Simulation summary

Cs8Fe8SnSi15O48 [P1]; r²SCAN+U; calculated bandgap energy: 3.6 eV
Mg2InVN4 [I-42m, no. 121]; HSE; calculated bandgap energy: 2.6 eV
GaSbO4 [P21212, no. 18]; HSE; calculated bandgap energy: 3.4 eV
LuSeCl [Pmmn]; r²SCAN+D4; calculated bandgap energy: 2.6 eV
Y2Bi12HfOsO24 [R-3]; r²SCAN; calculated bandgap energy: 1.0 eV
W2NiRu [P4/mmm, no. 123]; r²SCAN; calculated bandgap energy: 0.0 eV
V2O5 [C2/m, no. 12]; r²SCAN+rVV10; calculated bandgap energy: 2.3 eV [experimental value: V2O5 (orthorhombic, Pmmn): optical gap 2.2 eV (single crystal, optical absorption edge)]
La2EuO2 [I4/mmm]; HSE; calculated bandgap energy: 0.0 eV
Hf2TiSi4SbSe [Amm2, no. 38]; r²SCAN; calculated bandgap energy: 0.0 eV
ordered Hf0.5Ti0.5O2 [P-1, no. 2]; HSE; calculated bandgap energy: 5.0 eV [experimental value: Hf0.5Ti0.5O2 (orthorhombic, Pbcn): optical gap 3.42 eV (film, annealed, indirect allowed transition, XPS Hf:Ti 0.38:0.62, optical absorption)]
SiC [Pnnm, no. 58]; HSEsol; calculated bandgap energy: 3.1 eV [experimental value: SiC (P63mc): band gap 3.33 eV (optical)]
(NH4)3MgZn4Ga2F15 [C2, no. 5]; HSEsol; calculated bandgap energy: 5.5 eV